Experiment gives CdS (P63mc) a bulk modulus of 61.5 GPa. Within CHGNet 0.3.0 (machine-learned potential), rock-salt CdS is found to have a bulk modulus of 75 GPa.
Within DFT (LDA), trigonal ZnSiN2 (space group P3m1, trigonal) is found to have a bulk modulus of 198 GPa.
rhombohedral Bi5Sb3 (space group R3m, rhombohedral) was studied in MACE-MPA-0 (machine-learned potential), where its bulk modulus equals 32 GPa.
In2Ga3AlSb6 (space group P3m1) was studied in PET-MAD-S 1.6 (machine-learned potential), where its bulk modulus equals 46 GPa.
Cu2CdZnO4 (space group Pm) was studied in SevenNet-l3i5 (machine-learned potential), where its bulk modulus equals 104 GPa.
In the lab, Ir3Hf (Pm-3m) shows a bulk modulus of 279 GPa (powder, high-pressure X-ray diffraction). Cu3Au-type Ir3Hf was studied in PET-OMat-S (machine-learned potential), where its bulk modulus equals 271 GPa.
orthorhombic Al3P2As (space group Pmm2, orthorhombic) was studied in PET-OMat-S+D3(BJ) (machine-learned potential), where its bulk modulus equals 83 GPa.
Within PET-OMat-S (machine-learned potential), monoclinic Mo2TiHfSi4 (space group Pm, monoclinic) is found to have a bulk modulus of 174 GPa.
trigonal Hg2Cd4S3Se3 (space group P3m1, trigonal) was studied in MACE-MPA-0 (machine-learned potential), where its bulk modulus equals 44 GPa.
cubic PbInLi2 (space group Fm-3m, cubic) was studied in DFT-PBEsol, where its bulk modulus equals 37 GPa.
trigonal WTiC (space group P3m1, trigonal) was studied in SevenNet-l3i5 (machine-learned potential), where its bulk modulus equals 226 GPa.
trigonal Nb2ZrSnS8 (space group P3m1, trigonal) was studied in PBE+D3(BJ), where its bulk modulus equals 43 GPa.